Li2IrSi3 (P63/mmc): calculated and measured properties

Lattice constant c: calculated: r2SCAN 7.869 Å | measured: 7.84 Å (293 K, synchrotron powder X-ray diffraction)
Electron-phonon coupling: calculated: r2SCAN 0.53; Eliashberg theory (on r²SCAN's linear response, with PBEsol's spin-orbit correction) 0.53; PBEsol + spin-orbit coupling 0.5 | measured: 0.52 (polycrystal, by McMillan's formula, McMillan formula from Tc = 3.7 K and calorimetric Debye temperature)
Debye temperature: calculated: MACE-MPA-0 (machine-learned potential) 399.2 K; PBEsol 487 K; r2SCAN 504 K | measured: 486 K (polycrystal, calorimetric, T^3 term of normal-state heat capacity below 7 K)
Lattice constant a: calculated: r2SCAN 4.983 Å | measured: 5.018 Å (293 K, synchrotron powder X-ray diffraction)